Calculated properties

With r2SCAN+rVV10, we obtain for BaRb₂GeTe₄ (P2₁2₁2₁, #19) a ρ_calc of 4.72 g/cm3, an energy above the lowest-energy combination of other phases of 19 meV atom⁻¹ and a cohesive energy (E_coh) of 3.34 eV atom⁻¹.
With r2SCAN+rVV10, we obtain for Mg₂La₃N₄ (R3̄m, #166) a shear modulus of elasticity of 72 GPa and a tensile modulus of 181 GPa.
With r2SCAN+rVV10, we obtain for Ga₁₀Zn₂SiAs₂Te₁₃ (P1, #1) a ρ_calc of 5.44 g/cm3 and a cohesive energy (E_coh) of 3.14 eV atom⁻¹.
With HSE06 hybrid DFT, we obtain for ThBi₂O₄F₂ (Cmcm, #63) a heat of formation of -2.5 eV atom⁻¹.
Calculations on ZrHf₃O (Cm, #8) with r2SCAN meta-GGA yield a volume of 19 Å^3/atom.
Calculations on Na₂Si₂S₅ (Cmcm, #63) with HSE06 hybrid DFT yield a computed E_g of 4.5 eV.
Calculations on VTi₂Ni₄Cu₇O₁₄ (C2/m, #12) with r2SCAN+U (remark: the magnetic order is undecided) yield a site magnetic moment (max.) of 1.66 μ_B, a magnetisation μ_0M of 0.30 T, a magnitude of the spin polarization at the Fermi level of 100 % and an energy gain of the FM state over the most stable alternative spin configuration of 3.2 meV per magnetic atom.
With r2SCAN meta-GGA, we obtain for Hg₅Pd₃Na (Amm2, #38) a volume of 22 Å^3/atom.
With r2SCAN meta-GGA, we obtain for GaBe₈Co (R3̄m, #166) a K_0 of 130 GPa.
With r2SCAN meta-GGA, we obtain for ZnMn4FeN6 (C2/m) a heat of formation of -0.3 eV atom⁻¹.
Calculations on the (110) face of GaBa₂N₂ (I4/mmm, #139) with r2SCAN+rVV10 (remark: perhaps lowered by a distortion) yield a specific surface energy of 0.5 J/m².
Calculations on Y₄Si₃H₄Br₄F₁₀ (P1̄, #2) with r2SCAN with independent particles and HSE06's gap, at 589 nm yield a Δn at 589 nm (for hν < direct E_g) of 0.362 and a real part of the refractive index at 589 nm (provided the direct gap exceeds the photon energy) of 1.88.
Calculations on Mo₂Nb (I4/mmm, #139) with phonons alone in PBEsol, at 300 K yield an electron mean free path λ (300 K) of 18.2 nm.
When GaSe (P63/mmc) is measured, the volume is 24.13 Å³/atom (diffraction). Calculations on 3R-GaSe with r2SCAN+rVV10 yield a volume of 25 Å^3/atom.
Calculations on Ge₅Si₇As₂ (P3m1, #156) (temperature: 300) with r2SCAN+D4 yield a lattice contribution to the c-axis thermal conductivity at 300 K from Boltzmann transport theory at the r2SCAN level of 3.75 W m-1 K-1.
With Boltzmann equation in PET-MAD, on a structure that the potential relaxed and DFT didn't, we obtain for AlRu₄TaTiSi (P4/mmm, #123) (temperature: 300) a directionally averaged lattice contribution to the thermal conductivity at 300 K (MLFF + BTE) of 19.01 W m-1 K-1, a BTE-calculated κ_latt in the direction of easiest heat flow at 300 K (ML interatomic potential) of 20.36 W m-1 K-1, a κ_L along the lowest-κ direction at 300 K (MLIP, BTE) of 16.32 W m-1 K-1, a ratio of maximum to minimum directional lattice thermal conductivity at 300 K from the Boltzmann transport equation with a machine learning interatomic potential of 1.25, a directionally averaged lattice thermal conductivity κ_L of the isotopically pure crystal at 300 K from the phonon BTE with an ML potential of 21.32 W m-1 K-1 and a mean relative phonon linewidth at 300 K (BTE, machine-learning potential) of 0.38 %.